Crystal & Space group & Case & Functional & Remark & Result & experiment \\
\hline
NbMnN & I4$_{1}$md & +2% isotropic strain within the (001) plane & DFT-PBEsol & - & lattice parameter a 4.219 Å; length of lattice vector c 7.758 Å; mass density 7.786 g/cm³; nearest-neighbor distance averaged over all atoms 1.993 Å; minimum first-shell distance around Nb 2.110 Å; longest Nb bond length in the first coordination shell 2.116 Å & - \\
NiAgAl$_{3}$ & P3m1 & +2.4% isotropic strain within the (0001) plane & DFT-PBE & - & lattice parameter a 4.325 Å; length of lattice vector c 15.29 Å; mass density 4.978 g/cm³; nearest-neighbor distance averaged over all atoms 2.472 Å; minimum first-shell distance around Al 2.357 Å; longest Al bond length in the first coordination shell 2.992 Å & - \\
NiCoPt$_{2}$ & Cmmm & - & DFT-PBEsol & - & lattice parameter a 5.344 Å; lattice constant b 7.225 Å; length of lattice vector c 2.671 Å; mass density 16.35 g/cm³; nearest-neighbor distance averaged over all atoms 2.614 Å; minimum first-shell distance around Ni 2.614 Å & - \\
CuInSn2O6 & Pmm2 & -1.2% uniaxial strain along [001] & DFT-PBEsol & - & lattice parameter a 3.437 Å; lattice constant b 7.927 Å; length of lattice vector c 5.043 Å; mass density 6.186 g/cm³; nearest-neighbor distance averaged over all atoms 2.001 Å; minimum first-shell distance around Sn 1.953 Å & - \\
HfWN$_{2}$ & P$\bar{6}$m2 & - & DFT-PBE & - & lattice parameter a 2.946 Å; length of lattice vector c 5.914 Å; mass density 14.58 g/cm³; nearest-neighbor distance averaged over all atoms 2.209 Å; minimum first-shell distance around Hf 2.350 Å; longest Hf bond length in the first coordination shell 2.350 Å & - \\
TaRuS$_{4}$ & P2$_{1}$/c & pressure: 10 GPa & DFT-r2SCAN & - & lattice parameter a 5.839 Å; lattice constant b 5.681 Å; length of lattice vector c 5.736 Å; mass density 7.161 g/cm³; nearest-neighbor distance averaged over all atoms 2.337 Å; minimum first-shell distance around Ta 2.393 Å & - \\
TlBiSSe & P4/mmm & - & DFT-PBE & - & lattice parameter a 4.313 Å; length of lattice vector c 5.929 Å; mass density 7.895 g/cm³; nearest-neighbor distance averaged over all atoms 2.965 Å & - \\
ZnMn$_{3}$O$_{7}$ & R$\bar{3}$ & -2% isotropic strain within the (0001) plane & DFT-PBEsol & - & lattice parameter a 7.357 Å; length of lattice vector c 14.61 Å; mass density 4.977 g/cm³; nearest-neighbor distance averaged over all atoms 1.860 Å; minimum first-shell distance around O 1.832 Å; longest O bond length in the first coordination shell 1.946 Å & unstrained ZnMn3O7 (R-3): a = 7.55, c = 14.22 Å (X-ray diffraction) \\
PbCdSeTe & R3m & pressure: 4 GPa & DFT-PBE & - & lattice parameter a 4.266 Å; length of lattice vector c 20.75 Å; mass density 8.016 g/cm³; nearest-neighbor distance averaged over all atoms 2.936 Å; minimum first-shell distance around Te 2.991 Å; longest Te bond length in the first coordination shell 3.165 Å & - \\
MnFeCo$_{2}$ & P2/m & +2.4% isotropic strain within the (010) plane & DFT-PBEsol & - & lattice parameter a 2.487 Å; lattice constant b 3.880 Å; length of lattice vector c 4.725 Å; mass density 8.434 g/cm³; nearest-neighbor distance averaged over all atoms 2.398 Å; minimum first-shell distance around Fe 2.392 Å & - \\
Ti$_{2}$NbMoAl$_{12}$ & Pmmm & -0.5% isotropic strain within the (100) plane & DFT-PBEsol & - & lattice parameter a 3.815 Å; lattice constant b 7.564 Å; length of lattice vector c 8.470 Å; mass density 4.133 g/cm³; nearest-neighbor distance averaged over all atoms 2.682 Å; minimum first-shell distance around Ti 2.680 Å & - \\
tetragonal PbTiO$_{3}$ & P4mm & -1.5% [110] uniaxial strain & DFT-PBE & - & lattice parameter a 3.812 Å; length of lattice vector c 4.835 Å; mass density 7.162 g/cm³; nearest-neighbor distance averaged over all atoms 1.990 Å; minimum first-shell distance around Ti 1.750 Å; longest Ti bond length in the first coordination shell 1.750 Å & unstrained PbTiO3 (P4mm): density 7.9 g/cm³ (single crystal); unstrained PbTiO3 (P4mm): a = 3.904, c = 4.157 Å (295 K, experimental ambient value quoted from Joseph et al.) \\
W3Mo5N8 & Cm & -2% biaxial strain in the (001) plane & DFT-PBEsol & - & lattice parameter a 9.653 Å; lattice constant b 5.562 Å; length of lattice vector c 5.738 Å; mass density 12.33 g/cm³; nearest-neighbor distance averaged over all atoms 2.131 Å; minimum first-shell distance around W 2.115 Å & - \\
InGaAsCl & R3m & - & rev-vdW-DF2 & - & lattice parameter a 4.028 Å; length of lattice vector c 24.79 Å; mass density 4.219 g/cm³; nearest-neighbor distance averaged over all atoms 2.616 Å & - \\
BiSi$_{3}$ & Im$\bar{3}$m & - & DFT-r2SCAN & - & lattice parameter a 5.505 Å; mass density 5.837 g/cm³; nearest-neighbor distance averaged over all atoms 2.753 Å; minimum first-shell distance around Bi 2.753 Å; longest Bi bond length in the first coordination shell 2.753 Å & - \\
Mg$_{2}$SnSiO$_{6}$ & R3 & -1.5% [0001] uniaxial strain & DFT-PBEsol & - & lattice parameter a 5.055 Å; length of lattice vector c 13.42 Å; mass density 4.887 g/cm³; nearest-neighbor distance averaged over all atoms 1.879 Å; minimum first-shell distance around Sn 2.021 Å; longest Sn bond length in the first coordination shell 2.128 Å & - \\
SnGeSi6 & Cm & - & DFT-PBE & - & lattice parameter a 13.26 Å; lattice constant b 3.996 Å; length of lattice vector c 6.924 Å; mass density 3.308 g/cm³; nearest-neighbor distance averaged over all atoms 2.404 Å; β (conventional cell) 99.99 degrees & - \\
Zr2Ni3Ge2Si2 & Cmce & - & DFT-PBE & - & lattice parameter a 5.340 Å; lattice constant b 13.90 Å; length of lattice vector c 6.984 Å & - \\
ZrTi3Si4 & Cc & +1.5% biaxial strain in the (001) plane & DFT-PBE & - & lattice parameter a 7.483 Å; lattice constant b 13.55 Å; length of lattice vector c 6.292 Å; mass density 4.496 g/cm³; nearest-neighbor distance averaged over all atoms 2.516 Å; minimum first-shell distance around Ti 2.595 Å & - \\
CaMnAsBr & Pmm2 & - & DFT-PBEsol & not the ground state & lattice parameter a 4.189 Å; lattice constant b 5.349 Å; length of lattice vector c 4.192 Å; mass density 4.417 g/cm³; nearest-neighbor distance averaged over all atoms 2.680 Å & - \\
NbWMoSi$_{6}$ & Imm2 & pressure: 4 GPa & DFT-r2SCAN & - & lattice parameter a 3.200 Å; lattice constant b 7.894 Å; length of lattice vector c 9.643 Å; mass density 7.379 g/cm³; nearest-neighbor distance averaged over all atoms 2.598 Å; minimum first-shell distance around Nb 2.640 Å & - \\
Nb2C & P-3m1 & -0.5% biaxial strain in the (0001) plane & DFT-PBEsol & - & lattice parameter a 3.095 Å; length of lattice vector c 4.962 Å; mass density 7.982 g/cm³; nearest-neighbor distance averaged over all atoms 2.176 Å; minimum first-shell distance around C 2.176 Å; longest C bond length in the first coordination shell 2.176 Å & unstrained Nb2C (Mo2C type, P-3m1): a = 3.122, c = 4.964 Å, density 7.85 g/cm³ (x-ray) \\
VAsBr & P3m1 & +1% [1$\bar{1}$00] uniaxial strain & PBE+D3(BJ) & - & lattice parameter a 3.357 Å; length of lattice vector c 6.018 Å; mass density 5.847 g/cm³; nearest-neighbor distance averaged over all atoms 2.498 Å; minimum first-shell distance around As 2.470 Å; longest As bond length in the first coordination shell 2.478 Å & - \\
WTiSi2 & P-6m2 & - & DFT-PBE & - & lattice parameter a 2.966 Å; length of lattice vector c 7.872 Å; mass density 7.971 g/cm³; nearest-neighbor distance averaged over all atoms 2.594 Å & - \\
CdZnGe & P$\bar{6}$m2 & pressure: 8 GPa & DFT-PBE & - & lattice parameter a 4.618 Å; length of lattice vector c 8.565 Å; mass density 7.885 g/cm³; nearest-neighbor distance averaged over all atoms 2.728 Å; average distance from the Ge site to its first coordination shell 2.855 Å & - \\
RbScMnF6 & Imma & - & PBE+U & - & lattice parameter a 7.606 Å; lattice constant b 7.819 Å; length of lattice vector c 11.04 Å & - \\
AgCuNiSn & Pmm2 & +1.5% uniaxial strain along [001] & DFT-PBE & - & lattice parameter a 4.443 Å; lattice constant b 5.444 Å; length of lattice vector c 5.190 Å; mass density 9.228 g/cm³; nearest-neighbor distance averaged over all atoms 2.686 Å; minimum first-shell distance around Cu 2.707 Å & - \\
W$_{4}$GeSi$_{7}$ & Amm2 & pressure: 2 GPa & DFT-r2SCAN & - & lattice parameter a 9.099 Å; lattice constant b 4.548 Å; length of lattice vector c 7.830 Å; mass density 10.30 g/cm³; nearest-neighbor distance averaged over all atoms 2.588 Å; minimum first-shell distance around Si 2.575 Å & - \\
W3MoSe4Te4 & Pmm2 & -1% uniaxial strain along [001] & PBE+D3(BJ) & - & lattice parameter a 3.393 Å; lattice constant b 13.39 Å; length of lattice vector c 5.796 Å; mass density 9.289 g/cm³; nearest-neighbor distance averaged over all atoms 2.589 Å; minimum first-shell distance around W 2.524 Å & - \\
TaNb$_{2}$ & Fmmm & -2.4% isotropic strain within the (001) plane & DFT-PBE & - & lattice parameter a 3.231 Å; lattice constant b 4.585 Å; length of lattice vector c 14.49 Å; mass density 11.34 g/cm³; nearest-neighbor distance averaged over all atoms 2.805 Å; minimum first-shell distance around Nb 2.805 Å & - \\
MoVN$_{2}$ & P4/mmm & pressure: 15 GPa & DFT-PBEsol & - & lattice parameter a 2.931 Å; length of lattice vector c 4.142 Å; mass density 8.165 g/cm³; nearest-neighbor distance averaged over all atoms 2.071 Å; minimum first-shell distance around V 2.071 Å; longest V bond length in the first coordination shell 2.072 Å & - \\
Cu$_{3}$PSb & P$\bar{6}$m2 & pressure: 10 GPa & DFT-PBEsol & - & lattice parameter a 3.827 Å; length of lattice vector c 6.625 Å; mass density 6.786 g/cm³; nearest-neighbor distance averaged over all atoms 2.211 Å; minimum first-shell distance around P 2.111 Å; longest P bond length in the first coordination shell 2.209 Å & - \\